{"formula": "TaV2Si3C6", "sg": "P3m1, No. 156", "xc": "DFT (r2SCAN)", "electronic density of states near the Fermi level (within about 0.4 eV) [states/eV per atom]": 0.285}
{"formula": "Ce2SnS5", "sg": "Pbam, No. 55", "xc": "DFT (r2SCAN)", "remark": "doubtful", "electronic density of states near the Fermi level (within about 0.4 eV) [states/eV per atom]": 0.767, "DOS spin polarization near EF [%]": 82.40}
{"formula": "ZrTa5C6", "sg": "P2/m, No. 10", "xc": "DFT-PBEsol", "electronic density of states near the Fermi level (within about 0.4 eV) [states/eV per atom]": 0.307}
{"formula": "PtMn", "sg": "P4/mmm, No. 123", "xc": "DFT (LDA)", "remark": "doubtful: the run may have ended in a false, metastable or unconverged electronic or spin state", "electronic density of states near the Fermi level (within about 0.4 eV) [states/eV per atom]": 0.775, "highest spin moment of any atom [Bohr magnetons]": 3.055, "expt.": "ordered moment = 4.3 μB (powder, for Mn, 295 K, neutron diffraction)"}
{"formula": "alpha-MnTe", "sg": "P6_3/mmc, No. 194", "case": "ferromagnetic", "xc": "DFT-PBEsol", "electronic density of states near the Fermi level (within about 0.4 eV) [states/eV per atom]": 0.996, "DOS spin polarization near EF [%]": -39.62, "highest spin moment of any atom [Bohr magnetons]": 3.253, "expt.": "MnTe (NiAs type, P63/mmc): ordered moment = 5 μB (for Mn)"}
{"formula": "Cu2SSe", "sg": "P3m1, No. 156", "case": "[11-20] axis strained uniaxially by -1.5%", "xc": "rev-vdW-DF2", "electronic density of states near the Fermi level (within about 0.4 eV) [states/eV per atom]": 0.328, "total energy per atom referenced to zero strain [meV atom⁻¹]": 0.839, "uniaxial tensile stress (negative in compression) [GPa]": -1.010}
{"formula": "Mo2Si5C7", "sg": "R3m, No. 160", "case": "+3% (0001) biaxial strain", "xc": "LAK", "electronic density of states near the Fermi level (within about 0.4 eV) [states/eV per atom]": 0.244}
{"formula": "Ba10InAl10Sn", "sg": "Pmm2, No. 25", "xc": "DFT-PBEsol", "electronic density of states near the Fermi level (within about 0.4 eV) [states/eV per atom]": 0.569}